DFT results

[SevenNet-0+D3(BJ) (machine-learned potential)] orthorhombic Al₂In₅P₅As₂ (space group Imm2, #44): volume per atom = 24.6 Å3/atom
[PET-MAD-S 1.6+D3(BJ) (machine-learned potential)] rhombohedral S (space group R3̄, #148) (remark: doubtful: it relaxed to a cell whose proportions differ from the given one's by over 8%): volume per atom = 23.7 Å3/atom [observed: volume = 24.10 Å³/atom (diffraction)]
[PBEsol] rhombohedral Co₉WTa₂ (space group R3m, #160), +0.5% (101̄0) biaxial strain: volume per atom = 11.5 Å3/atom
[PBEsol] tetragonal Sn₄CuPt₃Ba₂ (space group P4̄m2, #115), external pressure of 1 GPa: volume per atom = 23.2 Å3/atom
[PBEsol] rhombohedral Cd₃HgSe₂Te₂ (space group R3m, #160): volume per atom = 31.4 Å3/atom
[SevenNet-0 (machine-learned potential)] hexagonal ScNaTe₂ (space group P6₃/mmc, #194): volume per atom = 29.7 Å3/atom
[PBEsol] orthorhombic SnCdCu₂S₄ (space group Ama2, #40): volume per atom = 20.8 Å3/atom
[PET-OMat-S (machine-learned potential)] trigonal Sn₂TaZr₃ (space group P3̄m1, #164): volume per atom = 21.4 Å3/atom
[MACE-MPA-0 (machine-learned potential)] tetragonal Au₂Pt₉Cr (space group P4/mmm, #123): volume per atom = 15.7 Å3/atom
[PET-MAD-S 1.6 (machine-learned potential)] trigonal CdCuNaS₂ (space group P3m1, #156): volume per atom = 19.9 Å3/atom
[LDA] C12H16Cl2CuN4O8 (space group P-1) (remark: doubtful): volume per atom = 8.7 Å3/atom [observed: volume = 9.97 Å³/atom (293 K, diffraction)]
[r2SCAN-L] hexagonal Ga₆Al₂Hf (space group P6/mmm, #191): volume per atom = 17.1 Å3/atom
[MACE-MPA-0 (machine-learned potential)] hexagonal Ir₆WTa (space group P6̄m2, #187): volume per atom = 14.9 Å3/atom
[PBEsol] hexagonal AlNb₂N (space group P6₃/mmc, #194): volume per atom = 13.7 Å3/atom
[r2SCAN+D3(BJ)] triclinic C₂₀H₁₀N₂ (space group P1̄, #2), external pressure of 4.5 GPa: volume per atom = 8.3 Å3/atom [observed: C20H10N2 (P-1) at ambient pressure: volume = 10.24 Å³/atom (100 K, diffraction)]
[PET-MAD-S 1.6 (machine-learned potential)] cubic Al₂Pd (space group Fm3̄m, #225): volume per atom = 17.3 Å3/atom
[r2SCAN] rhombohedral RuNb₃Zr (space group R3m, #160): volume per atom = 17.6 Å3/atom
[PBEsol] tetragonal PbCsBr₃ (space group P4/mbm, #127), +1.2% (001) biaxial strain: volume per atom = 39.9 Å3/atom [observed: unstrained PbCsBr3 (Pnma): volume = 39.66 Å³/atom (293 K, diffraction)]
[MS-B86bl] rhombohedral Cr₃Nb₃Ge₂ (space group R32, #155): volume per atom = 14.4 Å3/atom
[r2SCAN] orthorhombic TlNa₂Br₃ (space group Immm, #71): volume per atom = 30.3 Å3/atom
[PET-OMat-S (machine-learned potential)] tetragonal MoW₄Nb₃ (space group P4/mmm, #123), -2% uniaxial deformation along [110]: volume per atom = 16.7 Å3/atom
[PET-OMat-S (machine-learned potential)] Co5Ga6 (space group Immm), -2% uniaxial strain along [100]: volume per atom = 12.6 Å3/atom
[PBEsol] orthorhombic Hg₃PbTe₄ (space group Amm2, #38), Amm2-ordered: volume per atom = 37.4 Å3/atom
[SevenNet-0 (machine-learned potential)] tetragonal In₅GaMg₄ (space group P4/mmm, #123): volume per atom = 23.7 Å3/atom
[r2SCAN] CsKTeSe (space group P3m1), +2.4% uniaxial strain along [11-20]: volume per atom = 45.1 Å3/atom
[r2SCAN] trigonal InGeP (space group P3m1, #156), +0.75% (0001) biaxial strain: volume per atom = 25.1 Å3/atom
[rev-vdW-DF2] orthorhombic ScBN₂ (space group Pmma, #51): volume per atom = 10.0 Å3/atom
[rev-vdW-DF2] hexagonal MoClI₃ (space group P6₃mc, #186): volume per atom = 40.2 Å3/atom
[PBEsol] BeZn3Se4 (space group P-43m): volume per atom = 20.9 Å3/atom
[r2SCAN] trigonal Ga₈Mn₃Hf (space group P3m1, #156), external pressure of 6 GPa: volume per atom = 15.2 Å3/atom
[r2SCAN+rVV10] orthorhombic SiTe (space group Cmc2₁, #36): volume per atom = 28.7 Å3/atom
[MACE-MPA-0 (machine-learned potential)] orthorhombic NiCu₃Pd₄Mn (space group Fmm2, #42), external pressure of 4 GPa: volume per atom = 13.4 Å3/atom